Simulation summary

Q: What does optB88-vdW give for Sr₂AsI in No. 166 (+3% uniaxial strain along [1-100], other dimensions held)?
A: The calculated VBM–CBM gap is 1.58 eV.

Q: What does HSE06 hybrid DFT give for irarsite (IrAsS) in No. 198?
A: The calculated VBM–CBM gap is 2.61 eV.

Q: What does r2SCAN0 give for CaSnSe₂ in No. 166 (on the lattice of SrSnSe2)?
A: The calculated VBM–CBM gap is 2.33 eV.

Task: estimate the TASK result for MoSSe in No. 8.
Answer: calculated VBM–CBM gap 1.15 eV
As measured, MoSSe (P3m1) has a band gap of 1.96 eV (film, 1 layer, 13 K, scanning tunnelling spectroscopy).

Q: What does HSE06 hybrid DFT give for CdZn2SSe2 in Cm (+1% uniaxial strain along [100])?
A: The calculated VBM–CBM gap is 2.09 eV.

Task: estimate the r2SCAN+SOC result for CaMgGa2Al in F222.
Answer: calculated VBM–CBM gap 0.00 eV

Q: What does HSE06 hybrid DFT give for TaAlCo₄ in No. 216 (on the lattice of TaNiCo4)?
A: The calculated VBM–CBM gap is 0.00 eV.

Task: estimate the r2SCAN meta-GGA result for BaCaPCl in R3m.
Answer: calculated VBM–CBM gap 1.63 eV